Calculated properties

Formula, Space group, System, Theory, Remark, Result, measured
Ca3BN3, #123, -, QSGW, -, calculated energy band gap 2.51 eV, -
Ni25Si9, #147, -, r2SCAN, -, "rms electron velocity at the Fermi level 1.99 10⁵ m/s; ħω_p,a 2.47 eV; b-axis plasma frequency 2.47 eV; c-axis plasma frequency 2.00 eV", -
AlAsO3, R-3, -, r2SCAN+D4, -, mass density 4.02 g/cc; energy relative to competing phases 2 meV atom⁻¹, -
MgTa2O6, #136, -, "an optimally tuned hybrid (PBE-based, with a spin-orbit correction)", -, "calculated Eg,dir − Eg,fund (OT hybrid functional) 0.05 eV", -
Bi7Ga16WS32, I4, -, r2SCAN, the magnetic order is undecided, magnetization M 0.05 μ_B/atom, -
Bi2Sn3Se6, #166, -, r2SCAN, -, cell volume per atom 28.7 Å³/atom, -
Mg2Ru3O8, #12, -, r2SCAN, -, cell volume per atom 10.9 Å³/atom, -
LaFe2Si2, #139, -, r2SCAN, -, cell volume per atom 17.1 Å³/atom, -
PdCu3Ga8, P4/mmm, -, r2SCAN, -, shear modulus 41 GPa; E-modulus 109 GPa, -
SrNi2V2O8, #110, (100) surface plane, r2SCAN+U, may be polar, surface energy 1.18 J/m2, -
triclinic CaGe2O5, -, -, HSE06, -, cell volume per atom 11.4 Å³/atom, volume = 11.35 Å³/atom (diffraction)
YIrSi3, #107, (102) surface plane, r2SCAN, -, surface energy 1.51 J/m2, -